Within PET-MAD-S 1.6+D3(BJ) (machine-learned potential), C₁₂H₁₂S₄ (P2₁/c) is found to have a frequency of the lowest Γ-point optical mode (negative values denote imaginary frequencies) of 15.10 1/cm. Co₆NiGe (P-6m2) (-1.5% biaxial strain in the (0001) plane) was studied in PBEsol, where its density of electronic states g(E) within roughly 0.2 eV on either side of the Fermi level equals 1.168 states/eV per atom, its DOS spin polarization near EF equals -65.58 %, its largest on-site spin moment equals 1.488 Bohr magnetons, its E_strain equals 7.251 meV per atom and its average of the two in-plane principal stresses (tension taken as positive) equals -7.516 GPa. Sn₄SeS₃Te₄ (Cm) was studied in vdW-DF-C09, where its density of electronic states g(E) within roughly 0.4 eV on either side of the Fermi level equals 0.264 states/eV per atom. Within PET-MAD-S 1.6 (machine-learned potential), Mo₅Ti₃ (Pbam) is found to have an incompressibility of 172 GPa. Within PBEsol, sodium tetraselenophosphate (Na₃PSe₄) (Pmn2₁) (on the lattice of Ag3PSe4) is found to have an average nearest-neighbor distance ⟨dNN⟩ of 2.426 angstrom and an average Na-site bond length (6 nearest neighbors) of 2.952 angstrom. NiZr₈ (I4/mmm) was studied in MACE-MPA-0 (machine-learned potential), where its frequency of the lowest Γ-point optical mode (negative values denote imaginary frequencies) equals -33.70 1/cm. Within PET-OMat-S+D3(BJ) (machine-learned potential), Al₄GaAs₂Sb₃ (I-4m2) (-0.5% biaxial strain in the (001) plane) is found to have an E_strain of 0.369 meV per atom and an average of the two in-plane principal stresses (tension taken as positive) of -0.448 GPa. Within PET-OMat-S (machine-learned potential), Ru9Co (P-6m2) is found to have a frequency of the lowest Γ-point optical mode (negative values denote imaginary frequencies) of 52.24 1/cm. InS (P-3m1) was studied in LDA, where its C33 equals 36.49 GPa, its C44 equals 17.96 GPa and its Poisson's ratio (Voigt–Reuss–Hill average) equals 0.259. Within Stillinger-Weber (force field), Zn₄CdS₃Se₂ (I-4m2) is found to have a modulus of rigidity (Hill average) of 27.94 GPa, a VRH-averaged elastic modulus E of 74.53 GPa, a C11 of 120.5 GPa, a C12 of 47.80 GPa, a C13 of 57.97 GPa and a C33 of 104.6 GPa. Al₂In (P-3m1) (-2% biaxial strain in the (0001) plane) was studied in r2SCAN, where its lattice parameter a equals 2.949 angstrom, its c-axis length equals 7.587 angstrom, its density ρ equals 4.904 g/cm^3, its average nearest-neighbor distance ⟨dNN⟩ equals 2.868 angstrom, its shortest In–neighbor distance in the first coordination shell equals 2.949 angstrom and its longest In–X distance (X = first-shell neighbor) equals 3.162 angstrom. Hg₄MgS₅ (P3m1) (P3m1 order with 10% unlike pairs) was studied in r2SCAN+D4 (remark: doubtful: it includes the strain energy of another functional's geometry), where its energy per atom referenced to the P3m1-ordered phase with 20% unlike pairs equals -1.159 meV per atom. GdOH (R-3m) (+3% biaxial strain in the (0001) plane, other dimensions held) was studied in PBEsol (remark: doubtful), where its electron band mass equals 8.63 m₀. C15 TaCo2 (Fd-3m) was studied in revTPSS, where its density of electronic states g(E) within roughly 0.2 eV on either side of the Fermi level equals 1.290 states/eV per atom, its DOS spin polarization near EF equals -25.48 % and its largest on-site spin moment equals 0.361 Bohr magnetons. MoW₃O₁₂ (I4mm) (+2.4% uniaxial strain along [100]) was studied in PBE0 (remark: doubtful), where its extinction coefficient κ (λ = 589 nm) equals 0.001. Zn₂Fe₄HfGe (P4/mmm) was studied in r2SCAN, where its C44 equals 51.58 GPa and its largest on-site spin moment equals 2.359 Bohr magnetons. C17H15NO4 (P1) was studied in rVV10, where its atomic volume equals 9.2 Å³ per atom. In the lab, it shows a volume of 10.02 Å³/atom (293 K, diffraction). Al₂PoTe₂ (Imm2) was studied in r2SCAN, where its incompressibility equals 25 GPa. AlCr₃CoZnSe₈ (R3m) was studied in r2SCAN (remark: not the ground state), where its density ρ equals 5.357 g/cm^3, its average nearest-neighbor distance ⟨dNN⟩ equals 2.463 angstrom, its lattice parameter a equals 7.443 angstrom, its c-axis length equals 18.20 angstrom and its average Co-site bond length (4 nearest neighbors) equals 2.421 angstrom. TiZr₂S₄Se₂ (Cm) was studied in GLLB-SC, where its calculated band-gap energy equals 0.97 eV. Within OFR2, Zn₂Au₂Ca₃Sb₄ (P-3m1) is found to have a density of electronic states g(E) within roughly 0.4 eV on either side of the Fermi level of 0.122 states/eV per atom. CoMnB₂ (Pmc2₁) was studied in PBEsol, where its total magnetic moment per atom equals 0.48 μ_B/atom. When Co0.5Mn0.5B (alloy, Pnma) is measured, the saturation moment per atom is 0.4245 μB (VSM). FePbIn₂Cl₆ (R-3) (-0.8% uniaxial strain along [11-20]) was studied in PBEsol (remark: doubtful), where its density of electronic states g(E) within roughly 0.2 eV on either side of the Fermi level equals 0.762 states/eV per atom. Ga4AlBAs6 (P3m1) was studied in r2SCAN, where its modulus of rigidity (Hill average) equals 49.46 GPa, its VRH-averaged elastic modulus E equals 122.7 GPa, its C11 equals 145.8 GPa, its C12 equals 46.77 GPa and its C13 equals 36.97 GPa. Mn4Pt2CuAu (C222) was studied in SevenNet-l3i5 (machine-learned potential), where its formation energy per atom equals -0.10 eV/atom. Within r2SCAN0, LiZn2ScO4 (I-42m) is found to have a calculated band-gap energy of 5.38 eV. Al₅Ag₂Ti (I4/mmm) (on the lattice of TiCo2Al5) was studied in r2SCAN, where its incompressibility equals 219 GPa. IrCoTa₂Ge₂ (Pmc2₁) was studied in r2SCAN, where its lattice parameter a equals 3.789 angstrom, its cell length b equals 7.277 angstrom, its c-axis length equals 6.382 angstrom, its density ρ equals 14.31 g/cm^3, its average nearest-neighbor distance ⟨dNN⟩ equals 2.468 angstrom and its shortest Ta–neighbor distance in the first coordination shell equals 2.625 angstrom. Within HSE06, Na₃Ba₃As₂Bi (P-62m) (at 1.5 GPa) is found to have an atomic volume of 30.7 Å³ per atom. Within HISS, Cu₅Ag₃ (Cm) (on the lattice of Ag3Al5) is found to have a density of electronic states g(E) within roughly 0.2 eV on either side of the Fermi level of 0.234 states/eV per atom. Sc₄CSeS₂ (Cccm) was studied in HSE06, where its density of electronic states g(E) within roughly 0.4 eV on either side of the Fermi level equals 0.303 states/eV per atom. tungsten digermanide (WGe₂) (I4/mmm) (+1.2% biaxial strain in the (110) plane) was studied in r2SCAN, where its density of electronic states g(E) within roughly 0.2 eV on either side of the Fermi level equals 0.235 states/eV per atom, its average Fermi velocity equals 4.595 10⁵ m/s, its E_strain equals 6.244 meV per atom and its average of the two in-plane principal stresses (tension taken as positive) equals 5.287 GPa.